Calculations on SnPbSSe in #8 with AK13 yield a hole conductivity effective mass (directional harmonic mean) of 0.205 mₑ.
With HSE06 hybrid DFT, we obtain for Cu2CaSnSe3S in #8 a computed lowest direct band-gap energy E_dir of 1.605 eV.
Calculations on Co2FeGa in #123 with DFT-LDA yield a magnetic moment per atom of 1.19 μB per atom. Experimentally, Co2FeGa (Fm-3m) has a saturation moment per atom of 1.26 μB.
With PET-OMat-S (machine-learned potential), we obtain for w-BN in #186 (under uniaxial strain of -1.2% in the [1-100] direction) an energy difference ΔE with respect to the unstrained lattice of 2.393 meV/atom and a stress along the uniaxial loading direction (positive for tension) of -10.84 GPa.
Calculations on In2GaNSb2 in #156 with PET-OMat-S (machine-learned potential) yield a formation energy per atom of 0.18 eV per atom.
With HSE06 hybrid DFT, we obtain for Ga3BP3Sb in #38 a computed lowest direct band-gap energy E_dir of 1.541 eV, a hole conductivity effective mass (directional harmonic mean) of 0.224 mₑ, a modulus of rigidity (Hill average) of 61.94 GPa, an E_VRH of 150.9 GPa, a ν (Hill average) of 0.218 and a theoretical Vickers hardness (Hv, empirical model) of 9.352 GPa.
Calculations on Au4Si in #121 (under uniaxial strain of -4.5% in the [110] direction) with PET-OMat-S (machine-learned potential) yield a frequency of the lowest Γ-point optical mode (negative values denote imaginary frequencies) of 23.31 cm^-1.
Calculations on Cs2LaBiS4 in P2/m with SG4 yield a hole conductivity effective mass (directional harmonic mean) of 0.604 mₑ.
Calculations on LaScNb2O8 in #82 with SevenNet-0+D3(BJ) (machine-learned potential) yield a volume per atom of 12.6 Å^3/atom.
Calculations on SnZnTe2 in #160 (at 1 GPa) with DFT-LDA yield a volume per atom of 30.0 Å^3/atom.
Calculations on Ca2Cd3Se4Te in Cm with r²SCAN+D3(BJ) (remark: doubtful: it includes the strain energy of another functional's geometry) yield a formation energy per atom of -1.24 eV per atom.
Calculations on Pb3SnS2Se2 in #65 with r2SCAN meta-GGA yield a frequency of the lowest Γ-point optical mode (negative values denote imaginary frequencies) of -98.37 cm^-1.
With r2SCAN meta-GGA, we obtain for Mg2Zn2S3Te in #38 (under uniaxial strain of -3.6% in the [010] direction) a static εr of 8.1.
With DFT (PBEsol), we obtain for Ba2SrCa7Cd2 in I4mm an elastic modulus C33 of 22.67 GPa, an elastic modulus C44 of 14.12 GPa, a ν (Hill average) of 0.270, an aggregate compressional wave velocity VP of 3.194 km/s, a polycrystalline shear wave velocity of 1.792 km/s and a Debye characteristic temperature from elastic data of 174.3 K.
With DFT (PBEsol), we obtain for Mg3Cd3Zn4Sn2 in #139 (remark: doubtful: the cell and its end members may not have kept one structure) a ΔE_mix vs. P4/mmm Mg3Zn2Sn and P4/mmm Cd3Zn2Sn of -19.54 meV/atom.
Calculations on Sr2WO5 in #15 ((001)-plane biaxial strain: +1.2%) with DFT (PBEsol) yield a computed energy band gap of 2.32 eV. Experiment gives unstrained Sr2WO5 (Pna21) a band gap of 4.0 eV (powder, UV-vis diffuse reflectance).
With DFT (PBEsol), we obtain for TaNbO2Br4I2 in #8 (remark: doubtful: it includes the strain energy of another functional's geometry) a formation energy per atom of -1.53 eV per atom.
With r²SCAN+SOC, we obtain for Zr3TiBi2P2 in #156 a formation energy per atom of -1.04 eV per atom.
Calculations on Mn3Ru in #221 with WC (remark: doubtful) yield a DOS near EF (about ±0.2 eV) of 1.546 states/eV per atom and a mean magnitude of the group velocity on the Fermi surface of 3.393 10⁵ m/s.
Calculations on Ba4FeCuO6 in #12 with PET-OMat-S (machine-learned potential) yield a frequency of the lowest Γ-point optical mode (negative values denote imaginary frequencies) of -70.57 cm^-1.
Calculations on Ba6MgZnSe8 in #155 with HSE06 hybrid DFT yield a volume per atom of 33.1 Å^3/atom.
With r2SCAN meta-GGA, we obtain for AgSc2AsSe2 in I-4m2 an a of 4.319 Å, a lattice constant c of 17.87 Å, a density ρ of 4.292 g/cc, a nearest-neighbor distance averaged over all atoms of 2.600 Å, a shortest As–X distance (X in the first shell) of 2.638 Å and a longest As bond length in the first coordination shell of 2.638 Å.
Calculations on TaNbB4 in #47 (superlattice with a 1 + 1 repeat) with r2SCAN meta-GGA yield a density ρ of 9.569 g/cc, a nearest-neighbor distance averaged over all atoms of 2.001 Å, an a of 3.099 Å, a lattice parameter b of 3.315 Å, a lattice constant c of 5.356 Å and an average nearest-neighbor distance around Ta (CN = 12) of 2.436 Å.
With r2SCAN meta-GGA, we obtain for In4BAs2PSb2 in #8 ((001)-plane biaxial strain: -0.8%) a frequency of the lowest Γ-point optical mode (negative values denote imaginary frequencies) of 36.83 cm^-1.